According to PBEsol+DMFT, the neutral point defect Sn_Ag in Pd9Ag2Sn intermetallic (P4/mmm, no. 123) (24 atoms/cell) has a highest long-lived on-site d-electron moment in the paramagnetic (PM) phase of 0.062 μ_B and a max. instantaneous d moment of 0.674 μ_B.

At the r²SCAN level, Y substituting for Sr in Sr2CaAl9 (R-3m) (1 in 8) shows a DOS within ~0.4 eV of EF of 0.386 states/eV per atom.

At the LDA level, the neutral point defect V_Ti (next to 6 N) in Ti3CN2 (P4/nmm, no. 129) (relative to the pure elements, supercell of 48 atoms) (remark: doubtful: it includes the strain energy of another functional's geometry) shows a formation energy E_f of 4.5 eV.

According to WC, TiIrCo4 (F-43m) has a net magnetic moment μ of 1.0 Bohr magnetons per atom.

At the PBE0 level, KAg2VO4 (I-42m) shows a theoretical VBM–CBM gap of 3.5 eV.

According to GGA-PBEsol, SrSe3 (P-421m) (remark: doubtful) has a static dielectric constant κ of 21.

At the HSE06 level, the point defect W_Mo (next to 7 Mo, 6 Nb and 1 V) in NbVMo3 intermetallic (C2/c, no. 15) (1 in every 18 substituted) shows a DOS within ~0.4 eV of EF of 0.497 states/eV per atom.

At the mBEEF level, the point defect As_Se (next to 3 Cd and 1 Mg) in magnesium cadmium zinc selenide MgCd6ZnSe8 (I-4m2, no. 119) (1 in every 16 substituted) (remark: doubtful) shows a total spin magnetic moment of the cell of 1 μ_B and a max. atomic spin moment ms of 0.283 μ_B.

At the r²SCAN+SOC level, a (010) slab of indium gallium sulfide InGaS2 (C2/c, no. 15) (t_film = 11.9 Å) shows a valence band maximum below the vacuum level of 5.8 eV.

According to MACE-MPA-0 (machine-learned potential), Zn4SSe2Te(11-20) surface (R3m, no. 160) (t_film = 10.0 Å) has a surface formation energy of 0.2 J/m^2.

At the r²SCAN level, the point defect In_Ga in VCrFeGa intermetallic (F-43m, no. 216) (1 in every 8 substituted) (remark: doubtful) shows an a of 5.883 angstrom, a mean distance between the dopant and its 8 nearest neighbours of 2.640 angstrom and a change in average atomic volume of 2.566 %.

According to mBEEF, the neutral point defect v_Al in Zr2V3Al intermetallic (R-3m, no. 166) (24 atoms/cell) has a DOS within ~0.4 eV of EF of 1.591 states/eV per atom.

At the HSE06 level, the point defect Ge_Sb in In4PAsSb2 (P-4m2, no. 115) (1 in every 8 substituted) shows a substitution energy E_sub of 1.1 eV.

At the HISS level, a 2D sheet of TiSbSe4 shows a workfunction of 5.7 eV.

At the r²SCAN0 level, the point defect K_Y in fergusonite yttrium niobate (C2/c, no. 15) (1 in every 4 substituted) shows a theoretical widest DOS gap near the Fermi level EF of 2.333 eV, a total spin magnetic moment of the cell of 2 μ_B and a max. atomic spin moment ms of 0.526 μ_B. Experimentally, undoped YNbO4 (monoclinic fergusonite, C2/c) has a band gap of 4.55 eV (powder, UV-vis diffuse reflectance).

According to OFR2, Pd6InSn intermetallic (P-6m2, no. 187) has a theoretical VBM–CBM gap of 0.0 eV.

According to LDA, the neutral point defect V_Al in gallium aluminum sulfide GaAlS3 (Cmc2_1, no. 36) (30 atoms/cell) (remark: doubtful: the moment doesn't fit the electron count, so bands are partly filled on this k-mesh) has a total spin magnetic moment of the cell of 1.682 μ_B and a max. atomic spin moment ms of 0.239 μ_B.

According to r²SCAN, a (001) slab of MgSc3In intermetallic (Cmcm, no. 63) (t_film = 9.3 Å) has a DOS within ~0.2 eV of EF of 1.155 states/eV per atom.

At the HSE06 level, FeCo4Pt5 intermetallic (Pmmm, no. 47) shows a theoretical VBM–CBM gap of 0.0 eV.

At the r²SCAN level, the neutral point defect V_Ga (site 2 of 3) in Ir6CoGa5 intermetallic (Immm, no. 71) (relative to the pure elements, supercell of 24 atoms) (remark: doubtful: it includes the strain energy of another functional's geometry) shows a formation energy E_f of 1.6 eV.

According to rev-vdW-DF2, the zinc indium sulfide Zn2In2S5 (R3m, no. 160) has a theoretical E_LUMO − E_HOMO of 0.095 eV.

At the LDA level, a (010) slab of gold gallium sulfide AuGaS2 (Cc, no. 9) (t_film = 16.8 Å) shows a valence band maximum below the vacuum level of 6.0 eV.

According to PBEsol+D3, the neutral point defect V_P (site 6 of 7) in Ga4B3P7 (Cm, no. 8) (relative to the pure elements, supercell of 42 atoms) (remark: doubtful: it includes the strain energy of another functional's geometry) has a formation energy E_f of 2.7 eV.

According to LDA, the lutetium lanthanum oxide LuLaO2 (R-3m, no. 166) has a DOS within ~0.4 eV of EF of 0.289 states/eV per atom.